Volume: calculated and measured

### L12 LuPd3
| source | value | notes |
|---|---|---|
| DFT (PBEsol) | 16.22 Å³/atom | calculated |
| PBE0 | 16.79 Å³/atom | calculated |
| DFT-LDA | 15.73 Å³/atom | calculated |
| expt. | 16.35 Å³/atom | diffraction |

### C4H14Cl2N2 (P21/c)
| source | value | notes |
|---|---|---|
| r2SCAN+rVV10 | 8.96 Å³/atom | calculated |
| expt. | 9.25 Å³/atom | 100 K, diffraction |

### C4H8Br4STe (P-1)
| source | value | notes |
|---|---|---|
| r2SCAN+rVV10 | 16.01 Å³/atom | calculated |
| expt. | 16.05 Å³/atom | 100 K, diffraction |

### LiGeTaO5 (P21/c)
| source | value | notes |
|---|---|---|
| DFT (r2SCAN) | 12.55 Å³/atom | calculated |
| r2SCAN+rVV10 | 12.65 Å³/atom | calculated |
| expt. | 12.50 Å³/atom | 173 K, diffraction |

### NdPdP (P63/mmc)
| source | value | notes |
|---|---|---|
| DFT (r2SCAN) | 20.2 Å³/atom | calculated |
| expt. | 19.54 Å³/atom | 293 K, diffraction |

### C14H8N2 (C2/c)
| source | value | notes |
|---|---|---|
| r2SCAN+rVV10 | 9.93 Å³/atom | calculated |
| expt. | 10.55 Å³/atom | 173 K, diffraction |
| expt. | 10.88 Å³/atom | 223 K, diffraction |

### Pr3MoO7 (P212121)
| source | value | notes |
|---|---|---|
| r2SCAN+U | 14.66 Å³/atom | calculated |
| expt. | 14.21 Å³/atom | 293 K, diffraction |

### C10H6N2S3 (P21)
| source | value | notes |
|---|---|---|
| r2SCAN+rVV10 | 11.75 Å³/atom | calculated |
| expt. | 12.43 Å³/atom | 293 K, diffraction |

### cubic antiperovskite Ca3GeO (Pm-3m)
| source | value | notes |
|---|---|---|
| hybrid DFT (HSE06) | 20.99 Å³/atom | calculated |
| DFT (PBEsol) | 20.45 Å³/atom | calculated |
| DFT (PBE) | 21.25 Å³/atom | calculated |
| expt. | 21.14 Å³/atom | diffraction |

### C4H4B2N20 (P-1)
| source | value | notes |
|---|---|---|
| r2SCAN+rVV10 | 11.48 Å³/atom | calculated |
| expt. | 12.09 Å³/atom | 193 K, diffraction |

### Pd2MnSn (Fm-3m)
| source | value | notes |
|---|---|---|
| DFT (PBEsol) | 15.79 Å³/atom | calculated |
| DFT (PBE) | 16.57 Å³/atom | calculated |
| DFT (r2SCAN) | 16.3 Å³/atom | calculated |
| expt. | 16.25 Å³/atom | diffraction |

### kröhnkite-type Na2Cd(SeO4)2·2H2O
| source | value | notes |
|---|---|---|
| DFT (r2SCAN) | 11.6 Å³/atom | calculated |
| expt. | 11.71 Å³/atom | diffraction |

### Pb8MnFe2F24 (P21/c)
| source | value | notes |
|---|---|---|
| r2SCAN+U | 14.71 Å³/atom | calculated |
| expt. | 14.78 Å³/atom | diffraction |

### rhombohedral LiTi2(PO4)3
| source | value | notes |
|---|---|---|
| DFT (r2SCAN) | 12.17 Å³/atom | calculated |
| r2SCAN+rVV10 | 12.05 Å³/atom | calculated |
| expt. | 12.11 Å³/atom | diffraction |

### trigonal Te (P3121)
| source | value | notes |
|---|---|---|
| DFT (PBE) | 34.98 Å³/atom | calculated |
| DFT (PBEsol) | 31.91 Å³/atom | calculated |
| DFT (r2SCAN) | 36.02 Å³/atom | calculated |
| expt. | 33.94 Å³/atom | diffraction |
| expt. | 33.99 Å³/atom | diffraction |

### hexagonal BaTiO3
| source | value | notes |
|---|---|---|
| DFT (PBE) | 13.54 Å³/atom | calculated |
| hybrid DFT (HSE06) | 13.08 Å³/atom | calculated |
| DFT (PBEsol) | 12.95 Å³/atom | calculated |
| expt. | 13.21 Å³/atom | 296 K, diffraction |